{"compound": "rhombohedral Mg2Cd5Te7", "space_group": "#160", "system": "uniaxial [0001] strain of -1.6%", "method": "PBEsol", "conduction-band effective mass [m_0]": 0.08}
{"compound": "layered lithium nickel oxide", "space_group": "#166", "system": "at 4 GPa", "method": "r2SCAN", "cell volume per atom [Å3/atom]": 8.1}
{"compound": "La2Fe2O3S2", "space_group": "I4/mmm", "system": "+1.2% uniaxial strain along [110]", "method": "PBEsol", "density of electronic states g(E) within roughly 0.2 eV on either side of the Fermi level [states/eV per atom]": 0.491, "spin polarization around the Fermi energy [%]": -40.82, "maximum atom-resolved spin moment [Bohr magnetons]": 3.071, "strain energy Es [meV/atom]": 1.002, "uniaxial stress (+ tensile, − compressive) [GPa]": 1.913, "measured": "unstrained La2Fe2O3S2 (anti-Sr2MnO2Mn2Sb2 type, tetragonal, I4/mmm): ordered moment = 3.3 μB (for Fe, 1.8 K, neutron powder diffraction)"}
{"compound": "hexagonal K3Bi", "space_group": "P63/mmc", "system": "at 1 GPa", "method": "PBEsol", "cell volume per atom [Å3/atom]": 41.0, "measured": "K3Bi (P63/mmc) at ambient pressure: volume = 45.17 Å³/atom (diffraction)"}
{"compound": "C3H6Cl6Si3", "space_group": "P-1", "system": "at 0.5 GPa", "method": "HSE06+D3(BJ)", "frequency of the lowest Γ-point optical mode (negative values denote imaginary frequencies) [cm⁻¹]": 42.59}
{"compound": "tetragonal ZrHfGeO6", "space_group": "#107", "method": "r2SCAN", "cell volume per atom [Å3/atom]": 10.3}
{"compound": "tetragonal AgPt8", "space_group": "#139", "method": "SevenNet-l3i5 (machine-learned potential)", "cell volume per atom [Å3/atom]": 15.9}
{"compound": "monoclinic Ag5SbS4", "space_group": "#12", "system": "uniaxial [100] strain of +1%", "method": "PBEsol", "calculated energy gap [eV]": 0.00, "measured": "unstrained Ag5SbS4 (stephanite, Cmc21): band gap = 1.62 eV (powder, diffuse reflectance spectroscopy)"}
{"compound": "Pd2CuSn", "space_group": "P4/mmm", "system": "at 6 GPa", "method": "LDA", "calculated energy gap [eV]": 0.00}
{"compound": "hexagonal zinc telluride", "space_group": "#186", "system": "uniaxial [11-20] strain of +1%", "method": "rMGGAC", "conduction-band effective mass [m_0]": 0.23, "measured": "unstrained ZnTe (cubic (Td), F-43m): electron mass = 0.12 m_e (single crystal)"}
{"compound": "RbNiO6I", "space_group": "P312", "method": "LDA+U", "conduction-band effective mass [m_0]": 2.02}
{"compound": "tetragonal GaFe2Si", "space_group": "#123", "method": "MACE-MPA-0 (machine-learned potential)", "frequency of the lowest Γ-point optical mode (negative values denote imaginary frequencies) [cm⁻¹]": 171.2}
{"compound": "monoclinic Nb4Hf", "space_group": "#12", "method": "HSEsol", "bulk modulus B0 [GPa]": 167}
{"compound": "Cs2CeCl6", "space_group": "P-3m1", "method": "DD-r²SCANH", "calculated energy gap [eV]": 5.10}
{"compound": "cubic Cu3V4LuO12", "space_group": "#204", "method": "PET-OMat-S (machine-learned potential)", "polycrystalline longitudinal sound velocity [km/s]": 7.210, "transverse wave speed cT in a polycrystalline solid [km/s]": 3.753, "elastic Debye temperature θD [K]": 578.7}
{"compound": "cubic AlTaK2O6", "space_group": "#225", "system": "uniaxial [001] strain of -1.5%", "method": "HISS", "density of electronic states g(E) within roughly 0.2 eV on either side of the Fermi level [states/eV per atom]": 0.433, "strain energy Es [meV/atom]": 2.202, "uniaxial stress (+ tensile, − compressive) [GPa]": -4.239}
{"compound": "Pb3SeTe2", "space_group": "P-3m1", "method": "HSE06", "calculated energy gap [eV]": 0.96}
{"compound": "tetragonal Pb2Pd2U", "space_group": "#139", "method": "PBEsol+SOC", "magnetic moment [μB per atom]": 0.00}
{"compound": "SrMoPO2", "space_group": "P4/mmm", "method": "SOGGA", "cell volume per atom [Å3/atom]": 15.3}
{"compound": "monoclinic WO3", "space_group": "P21/c", "method": "HSE06", "remark": "doubtful: the result may have an error that comes from the set-up or the analysis", "conduction-band effective mass [m_0]": 0.42, "measured": "electron mass = 0.9 m_e (298 K, approximate value)"}
{"compound": "hexagonal Ni7Mn", "space_group": "#187", "method": "LDA", "density of electronic states g(E) within roughly 0.2 eV on either side of the Fermi level [states/eV per atom]": 1.609, "spin polarization around the Fermi energy [%]": -43.75, "maximum atom-resolved spin moment [Bohr magnetons]": 2.639}
{"compound": "Ti5Mo4", "space_group": "P-3m1", "system": "+2.4% biaxial strain in the (10-10) plane", "method": "LDA", "density of electronic states g(E) within roughly 0.2 eV on either side of the Fermi level [states/eV per atom]": 1.252}
{"compound": "rhombohedral Hf2InCuO6", "space_group": "#146", "method": "r2SCAN", "ΔEf [eV atom⁻¹]": -2.75}
{"compound": "tetragonal Cu4Ti3", "space_group": "#139", "system": "ε_biax = +1.2% in the (001) plane", "method": "OFR2", "density of electronic states g(E) within roughly 0.2 eV on either side of the Fermi level [states/eV per atom]": 0.427, "spin polarization around the Fermi energy [%]": -5.58, "maximum atom-resolved spin moment [Bohr magnetons]": 0.351, "measured": "unstrained Cu4Ti3 (I4/mmm): ordered moment = 0.17 μB (single crystal, for Ti, 5 K, single-crystal neutron diffraction)"}